We ran PET-OMat-S (machine-learned potential) on K2NiF4-type SnSr₂O₄ (I4/mmm) and found that its mean atomic volume is 15 Å³ per atom.

We ran DFT (PBE) on BaNi2PAs (P4mm) (no spin) and found that its unit-cell parameter a is 3.964 angstrom, its c is 6.166 angstrom, its theoretical density is 6.179 g/cm^3 and its mean distance to the closest neighbouring atom is 2.518 angstrom.

We ran DFT (PBE) on HfN (P63/mmc) (-1.2% uniaxial strain along [0001]) (remark: doubtful) and found that its mean Fermi velocity ⟨vF⟩ is 5.004 10⁵ m/s.

When B27 FeB (under uniaxial strain of +0.75% in the [010] direction) is calculated with DFT (PBE), the unit-cell parameter a is 5.390 angstrom, the length of lattice vector b is 2.967 angstrom, the c is 3.989 angstrom, the theoretical density is 6.939 g/cm^3, the mean distance to the closest neighbouring atom is 1.965 angstrom and the shortest B–X distance (X in the first shell) is 1.799 angstrom. When FeB (Pnma) is measured, a = 5.493 Å (polycrystal, XRD, on the paper's own axes). When unstrained FeB (Pnma) is measured, the density is 6.75 g/cm³.

When trirutile Ta₂CoO₆ is calculated with PBE+U, the heat of formation is -2.9 eV per atom.

When NbTa₂P₃ (P3̄m1) is calculated with r2SCAN meta-GGA, the bulk modulus B is 184 GPa.

We ran DFT (PBEsol) on Ti₃TaN₄ (Pmm2) and found that its heat of formation is -1.5 eV per atom.

When Se (P3₁21) (-2.4% (0001) biaxial strain) is calculated with r2SCAN+D3(BJ) (remark: doubtful: it relaxed to a cell whose proportions differ from the given one's by over 8%), the theoretical direct band gap is 1.008 eV. In the lab, unstrained Se (P3221) shows a smallest direct gap of 1.95 eV (at an unstated temperature).

We ran DFT (PBE) on Ag₂TmB₂C (I4/mmm) (fixed TmNi₂B₂C cell) and found that its mean distance to the closest neighbouring atom is 1.818 angstrom and its mean bond length between the Ag site and its 4 nearest neighbours is 2.151 angstrom.

We ran PET-MAD-S 1.6 (machine-learned potential) on AlTi₄C₂Sb (P6̄m2) and found that its min. optical phonon freq. at Γ (imag. as negative) is 88.33 cm-1.

When Sn₃Ge₄C (P3m1) (-2.25% (101̄0) biaxial strain) is calculated with SevenNet-0 (machine-learned potential), the mean atomic volume is 24 Å³ per atom.

When InScN₂ (P4/mmm) is calculated with PET-MAD-S 1.6 (machine-learned potential) (remark: without LO-TO splitting), the highest-frequency Γ mode without LO–TO splitting is 518 cm-1.